{"formula": "Ti₃Pd₅", "sg": "P4/mmm, no. 123", "case": "Be replacing Pd (next to 2 Pd and 8 Ti), 20% Be doping", "xc": "r2SCAN", "lattice constant a [Å]": 3.222, "lattice constant c [Å]": 11.31, "mean distance from the doped site to its 10 nearest neighbours [Å]": 2.651, "change in volume per atom [%]": -4.388}
{"formula": "Ni₇Ge", "sg": "Fm3̄m, no. 225", "case": "Si replacing Ge, on 1 of 4 sublattice sites", "xc": "r2SCAN", "lattice constant a [Å]": 7.004, "mean distance from the doped site to its 12 nearest neighbours [Å]": 2.448, "change in volume per atom [%]": -0.774}
{"formula": "FeCo₁₄Ge", "sg": "P4/mmm, no. 123", "xc": "r2SCAN", "lattice constant a [Å]": 4.985, "lattice constant c [Å]": 7.126}
{"formula": "H₂Cd₂SO₆", "sg": "C2/c, no. 15", "case": "Sb replacing Cd, 12.5% Sb doping", "xc": "r2SCAN", "lattice constant a [Å]": 11.55, "lattice constant b [Å]": 7.879, "lattice constant c [Å]": 6.541, "mean distance from the doped site to its 8 nearest neighbours [Å]": 2.422, "change in volume per atom [%]": 2.665}
{"formula": "Ti₂AlC MAX phase", "case": "Cd replacing Ti, on 1 of 16 sublattice sites", "xc": "r2SCAN", "lattice constant a [Å]": 3.067, "lattice constant c [Å]": 13.80, "mean distance from the doped site to its 3 nearest neighbours [Å]": 2.440, "change in volume per atom [%]": 1.223}
{"formula": "ZrNbSn2S8", "sg": "Pm", "case": "In substituting for Sn (site 2 of 2), 1 in 8", "xc": "r2SCAN+D3(BJ)", "lattice constant a [Å]": 6.423, "lattice constant b [Å]": 3.601, "lattice constant c [Å]": 11.74, "mean distance from the doped site to its 6 nearest neighbours [Å]": 2.639, "change in volume per atom [%]": -0.124}
{"formula": "Sc₆Cu₂O", "sg": "P2₁/c, no. 14", "xc": "r2SCAN", "lattice constant a [Å]": 6.020, "lattice constant b [Å]": 6.214, "lattice constant c [Å]": 10.58}
{"formula": "ζ′-Au₅Sn", "case": "Be replacing Sn, on 1 of 4 sublattice sites", "xc": "PBEsol", "lattice constant a [Å]": 4.985, "lattice constant c [Å]": 14.35, "change in volume per atom [%]": -1.774}
{"formula": "VMo₃Ge₅Si₃", "sg": "Pm, no. 6", "case": "Sb replacing Ge (site 1 of 5), on 1 of 10 sublattice sites", "xc": "r2SCAN", "lattice constant a [Å]": 6.301, "lattice constant b [Å]": 3.401, "lattice constant c [Å]": 8.526, "mean distance from the doped site to its 10 nearest neighbours [Å]": 2.826, "change in volume per atom [%]": 1.915}
{"formula": "ordered Ga₀.₅Al₁.₅BP₃", "sg": "C2, no. 5", "case": "Se replacing P (next to 2 Al and 2 B), on 1 of 18 sublattice sites", "xc": "r2SCAN", "lattice constant a [Å]": 5.146, "lattice constant b [Å]": 15.89, "lattice constant c [Å]": 5.148, "mean distance from the doped site to its 4 nearest neighbours [Å]": 2.392, "change in volume per atom [%]": 0.981}
{"formula": "Mg2SiO4", "sg": "P-3m1", "case": "Sn substituting for Si, 1 in 6", "xc": "r2SCAN", "lattice constant a [Å]": 5.958, "lattice constant c [Å]": 4.861, "mean distance from the doped site to its 4 nearest neighbours [Å]": 1.955, "change in volume per atom [%]": 2.396}
{"formula": "Ag3In", "sg": "C2/m", "xc": "r2SCAN", "lattice constant a [Å]": 5.874, "lattice constant b [Å]": 5.874, "lattice constant c [Å]": 8.998}
{"formula": "delafossite CuGaO₂", "case": "Pd replacing Cu, 14.3% Pd doping", "xc": "r2SCAN", "lattice constant a [Å]": 2.962, "lattice constant c [Å]": 17.33, "mean distance from the doped site to its 2 nearest neighbours [Å]": 2.012, "change in volume per atom [%]": 0.753}
{"formula": "BaMn₂As₂", "sg": "I4/mmm, no. 139", "experimental value": "a = 4.168, c = 13.468 Å (tetragonal ThCr2Si2-type, 300 K, neutron powder diffraction)", "xc": "PBEsol", "lattice constant a [Å]": 4.012, "lattice constant c [Å]": 13.02}
{"formula": "HfMoSn₂Se₈", "case": "Bi replacing Sn in a sheet, on 1 of 6 sublattice sites", "xc": "r2SCAN", "remark": "doubtful: the cells may differ in a second way, such as a distortion that only some of them made, so their differences needn't come from the stated change", "lattice constant a [Å]": 7.533, "lattice constant b [Å]": 13.55, "change in area per atom [%]": 2.954}
{"formula": "Co2CuAl2", "sg": "R-3m", "xc": "r2SCAN", "lattice constant a [Å]": 2.673, "lattice constant c [Å]": 30.60}
{"formula": "Cu2CoGeS4", "sg": "I-42m", "case": "Al substituting for Ge, 1 in 4", "xc": "r2SCAN", "remark": "not the ground state", "lattice constant a [Å]": 5.238, "lattice constant c [Å]": 10.56, "mean distance from the doped site to its 4 nearest neighbours [Å]": 2.263, "change in volume per atom [%]": -0.210}
{"formula": "Mg₂BiPO₆", "sg": "Cmcm, no. 63", "xc": "HSE06", "lattice constant a [Å]": 7.813, "lattice constant b [Å]": 11.99, "lattice constant c [Å]": 5.277}
{"formula": "CuCoNiO₄", "sg": "Imma, no. 74", "xc": "r2SCAN", "lattice constant a [Å]": 5.674, "lattice constant b [Å]": 5.723, "lattice constant c [Å]": 8.022}
{"formula": "HfCoP", "sg": "Pnma, no. 62", "experimental value": "a = 6.295, b = 3.668, c = 7.175 Å (on the paper's own axes)", "xc": "r2SCAN", "lattice constant a [Å]": 6.239, "lattice constant b [Å]": 3.654, "lattice constant c [Å]": 7.048}
{"formula": "MnCr₂SnO₆", "sg": "R3, no. 146", "case": "Ni replacing Cr (site 2 of 2), on 1 of 8 sublattice sites", "xc": "r2SCAN", "lattice constant a [Å]": 5.156, "lattice constant c [Å]": 13.84, "mean distance from the doped site to its 6 nearest neighbours [Å]": 2.077, "change in volume per atom [%]": -0.360}
{"formula": "CaCuO₂", "sg": "P4/mmm, no. 123", "case": "Mo replacing Cu, on 1 of 8 sublattice sites", "xc": "r2SCAN", "lattice constant a [Å]": 3.890, "lattice constant c [Å]": 3.164, "mean distance from the doped site to its 4 nearest neighbours [Å]": 1.877, "change in volume per atom [%]": 2.951}
{"formula": "La₅CuBi₃", "sg": "P6₃/mcm, no. 193", "case": "Gd replacing La (8-fold site), on 1 of 20 sublattice sites", "xc": "PBEsol", "lattice constant a [Å]": 9.682, "lattice constant c [Å]": 6.608, "mean distance from the doped site to its 8 nearest neighbours [Å]": 3.370, "change in volume per atom [%]": -0.429}
{"formula": "Ru2IrCo", "sg": "P-6m2", "case": "Ni substituting for Ir, 25% Ni", "xc": "PBEsol", "lattice constant a [Å]": 2.660, "lattice constant c [Å]": 16.49, "mean distance from the doped site to its 12 nearest neighbours [Å]": 2.601, "change in volume per atom [%]": -1.664}